| Compound | Symmetry | Case | Method | Remark | Result | experiment |
|---|---|---|---|---|---|---|
| V3W | Cmcm | (001) surface, 4.3 Å film | DFT-r2SCAN | - | average nearest-neighbor distance ⟨d$_{NN}$⟩ 2.436 Å; geometric slab thickness excluding atomic radii 2.059 Å; shortest interatomic distance d$_{min}$ 2.409 Å | - |
| MgZn$_{3}$S$_{2}$Te$_{2}$ | Cm | - | DFT-HSE06 | - | calculated energy gap 1.39 eV | - |
| Rh$_{5}$NiAl$_{4}$(110) surface | P4/mmm | thickness t = 4.2 Å | DFT-r2SCAN | - | surface formation energy 2.16 J m-2 | - |
| C15 TaV$_{2}$ | Fd$\bar{3}$m | - | DFT-r2SCAN | - | DOS near E$_{F}$ (about ±0.4 eV) 1.401 states/eV per atom | - |
| MgTe (magnesium telluride) | Pmmn | (010)-oriented surface, thickness t = 21.0 Å | BLYP | - | electron affinity χ 2.96 eV | - |
| W$_{3}$SnS$_{4}$Se$_{4}$ | Pm | - | HISS | - | DOS near E$_{F}$ (about ±0.4 eV) 0.149 states/eV per atom | - |
| Sc$_{3}$Cu$_{2}$Ga$_{9}$ | C2/m | Zr$_\text{Sc}$ (next to 2 Cu and 10 Ga), substituted fraction x = 1/6 | DFT-r2SCAN | - | DOS near E$_{F}$ (about ±0.4 eV) 0.309 states/eV per atom | - |
| RhCo | P-3m1 | (10-10) surface, 9.0 Å film | DFT (LDA) | - | DOS near E$_{F}$ (about ±0.2 eV) 1.491 states/eV per atom; spin polarisation in the vicinity of the Fermi level -23.58 %; max. atomic spin moment m$_{s}$ 1.810 Bohr magnetons | - |
| ScZnGaAl | Pmmm | neutral Al$_\text{Ga}$, supercell of 32 atoms | DFT-PBEsol | - | DOS near E$_{F}$ (about ±0.4 eV) 0.321 states/eV per atom | - |
| SrNi2In2 | C2/m | (110) surface, 11.4 Å film | DFT (LDA) | doubtful: it includes the strain energy of another functional's geometry | surface formation energy 1.12 J m-2 | - |
| SrLa$_{2}$ZrO$_{6}$ | R3 | - | DFT-PBEsol | - | elastic stiffness c13 66.77 GPa; elastic stiffness c33 116.8 GPa; elastic stiffness c44 45.53 GPa; ν (Hill average) 0.312 | - |
| MgCdS2 | P-4m2 | - | DFT-r2SCAN | - | length of lattice vector a 4.086 Å; lattice parameter c 5.743 Å | - |
| ZnInSn(110) surface | F$\bar{4}$3m | thickness t = 13.9 Å | HISS | - | calculated energy gap 0.00 eV | - |
| stishovite (silica) | P4$_{2}$/mnm | - | rSCAN | - | calculated largest spacing between adjacent energy levels near the Fermi level 6.498 eV; calculated HOMO-LUMO gap 6.498 eV | optical gap = 8.75 eV (single crystal, 290 K, optical absorption threshold) |
| Al$_{3}$PAsSb | C222 | neutral P$_\text{As}$, relative to the pure elements, supercell of 72 atoms | DFT-r2SCAN | - | energy of formation -0.13 eV | - |
| AgZnGa | P3m1 | - | PET-MAD-S 1.6 (machine-learned potential) | - | bulk elastic modulus 79 GPa | - |
| HfZr$_{2}$TiO$_{8}$(100) surface | Imm2 | thickness t = 10.1 Å | DFT-PBEsol | doubtful: a label or description may not fit the structure that was computed | electron affinity χ 5.18 eV | - |
| CaPtP(11$\bar{2}$0) surface | P$\bar{6}$m2 | thickness t = 10.0 Å | DFT-PBEsol | - | work function 4.09 eV | - |
| Ba$_{2}$SrCa(110) surface | F$\bar{4}$3m | thickness t = 16.6 Å | r2SCAN+SOC | - | work function 2.57 eV | - |
| Zr$_{3}$Ge$_{2}$ | P4/mbm | neutral V$_\text{Zr}$ (4-fold site), supercell of 30 atoms | DFT-r2SCAN | - | DOS near E$_{F}$ (about ±0.4 eV) 0.635 states/eV per atom | - |
| SrLa2Cu6 | P6/mmm | - | DFT-PBEsol | - | bulk elastic modulus 67 GPa | - |
| Ta$_{2}$NbSe$_{12}$I | P$\bar{4}$2$_{1}$c | - | DFT (LDA) | doubtful: it includes the strain energy of another functional's geometry | formation energy -0.58 eV per atom | - |
| CsLiCdTe$_{2}$(100) surface | I$\bar{4}$m2 | thickness t = 4.6 Å | DFT-PBEsol | - | electron affinity χ 2.62 eV | - |
| CrAl$_{12}$(001) surface | Im$\bar{3}$ | thickness t = 3.7 Å | DFT-r2SCAN | - | DOS near E$_{F}$ (about ±0.2 eV) 0.405 states/eV per atom; spin polarisation in the vicinity of the Fermi level -23.30 %; max. atomic spin moment m$_{s}$ 3.526 Bohr magnetons | - |